{"compound": "CaLa2Ir", "space_group": "R3m", "system": "pressurized to 6 GPa", "method": "GGA-PBEsol", "min. optical phonon freq. at Γ (imag. as negative) [1/cm]": 72.77}
{"compound": "BaScCu2Si2", "space_group": "P-3m1", "method": "GGA-PBEsol", "bulk modulus K [GPa]": 78}
{"compound": "VZn2Ga", "space_group": "P4/mmm", "method": "HSE", "elastic constant C13 [GPa]": 72.61, "elastic constant C33 [GPa]": 229.3, "elastic constant C44 [GPa]": 89.13, "polycrystalline Poisson's ratio ν (Hill average)": 0.232, "vL (polycrystal) [km s⁻¹]": 5.652, "isotropic aggregate VS [km s⁻¹]": 3.341}
{"compound": "Ga2PSb", "space_group": "I-42d", "method": "PET-OMAD-S+D3(BJ) (machine-learned potential)", "ΔEf [eV atom⁻¹]": -0.2}
{"compound": "VW", "space_group": "Pm-3m", "method": "GGA-PBEsol", "ρ(300 K) [μΩ-cm]": 6}
{"compound": "Fe2In3", "space_group": "P-3m1", "method": "GGA-PBEsol", "cell volume per atom [Å3/atom]": 18}
{"compound": "Na3H2At", "space_group": "I4/mmm", "system": "-1% biaxial strain in the (001) plane", "method": "rev-vdW-DF2", "computed band gap [eV]": 3.4}
{"compound": "Rb2LaBiS4", "space_group": "P2/m", "system": "at 4 GPa", "method": "PET-OMat-S (machine-learned potential)", "min. optical phonon freq. at Γ (imag. as negative) [1/cm]": 49.37}
{"compound": "Ba3SrTa2S9", "space_group": "P-3m1", "method": "r²SCAN+D3(BJ)-ATM", "directional harmonic mean hole mass ⟨1/mh*⟩⁻¹ [m₀]": 0.767}
{"compound": "D019 Mn3Ge", "method": "PET-OMat-S (machine-learned potential)", "cell volume per atom [Å3/atom]": 12}
{"compound": "InCu3O2", "space_group": "R-3m", "method": "MACE-MPA-0 (machine-learned potential)", "elastic constant C11 [GPa]": 59.51, "elastic constant C12 [GPa]": 50.21, "elastic constant C13 [GPa]": 29.79, "elastic constant C33 [GPa]": 43.34, "elastic constant C44 [GPa]": -4.94}
{"compound": "CoPdPt2N", "space_group": "P4/mmm", "method": "HSE12s", "remark": "doubtful: it relaxed to a cell whose proportions differ from the given one's by over 8%; without LO-TO splitting", "highest Γ-point phonon frequency [1/cm]": 608}
{"compound": "CaNb2O6", "space_group": "C2/m", "method": "HSE", "cell volume per atom [Å3/atom]": 14, "measured": "CaNb2O6 (Pbcn): volume = 12.41 Å³/atom (diffraction)"}
{"compound": "HoCo3B2", "space_group": "P6/mmm", "system": "uniaxial strain ∥ [11-20]: +3%, transverse dimensions constant", "method": "HSE", "magnetic moment [μ_B/atom]": 0.9, "measured": "unstrained HoCo3B2 (P6/mmm): saturation moment per atom = 1.627 μB (magnetization at 4.2 K up to 7 T)"}
{"compound": "SrLaAuSTe2", "space_group": "Cmcm", "method": "PET-OMat-S (machine-learned potential)", "remark": "without LO-TO splitting", "highest Γ-point phonon frequency [1/cm]": 227}
{"compound": "Zr2Al", "space_group": "I4/mcm", "method": "HISS", "computed band gap [eV]": 0.0, "measured": "Zr2Al (phase not stated): band gap = 0 eV (metallic, no gap)"}
{"compound": "Ca2Ge3O8", "space_group": "C2/m", "method": "r²SCAN", "remark": "without LO-TO splitting", "highest Γ-point phonon frequency [1/cm]": 710}
{"compound": "Rb6H4IBr", "space_group": "C2/m", "method": "r²SCAN", "remark": "without LO-TO splitting", "highest Γ-point phonon frequency [1/cm]": 665}
{"compound": "TlSnI3", "space_group": "R-3", "method": "DFT-LDA", "bulk modulus K [GPa]": 17}
{"compound": "MgTiCuZn", "space_group": "F-43m", "system": "at 5 GPa", "method": "r²SCAN", "N(E) within ~0.2 eV of EF [states/eV per atom]": 0.482, "Fermi-surface average of vF [10⁵ m/s]": 4.516}
{"compound": "Ti2FeIr2NiAl2", "space_group": "P-4m2", "method": "r²SCAN", "N(E) within ~0.2 eV of EF [states/eV per atom]": 0.373}
{"compound": "Y3Co2Ga", "space_group": "P4/mmm", "system": "(001) biaxial strain, ε∥ = -2.25%, ε⊥ = 0", "method": "r²SCAN+rVV10", "computed band gap [eV]": 0.0}
{"compound": "D022-Mn3Ga", "space_group": "I4/mmm", "system": "uniaxially strained by -2% along [001]", "method": "r²SCAN", "unit-cell parameter a [Å]": 3.840, "unit-cell parameter c [Å]": 7.166, "ρ [g/cm3]": 7.372, "mean NN distance [Å]": 2.626, "shortest Ga nearest-neighbour distance [Å]": 2.626, "longest Ga bond length in the first coordination shell [Å]": 2.715, "measured": "unstrained Mn3Ga (I4/mmm): a = 3.909, c = 7.098 Å (300 K, powder XRD); unstrained Mn3Ga (tetragonal, I4/mmm): density = 7184 kg/m³, or 7.184 g/cm³ (300 K, from X-ray cell)"}
{"compound": "Mo6AlGe", "space_group": "Pm-3", "method": "DFT-LDA", "N(E) within ~0.4 eV of EF [states/eV per atom]": 0.446, "VRH shear modulus G [GPa]": 136.1, "Young's modulus (Voigt–Reuss–Hill average) [GPa]": 348.6, "maximum zone-centre phonon frequency ω_max of the modelled cell [1/cm]": 355.2, "energy relative to the composition-weighted average of Mo3Ge and Mo3Al in their Pm-3n forms [meV/atom]": -11.22, "polycrystalline Poisson's ratio ν (Hill average)": 0.280}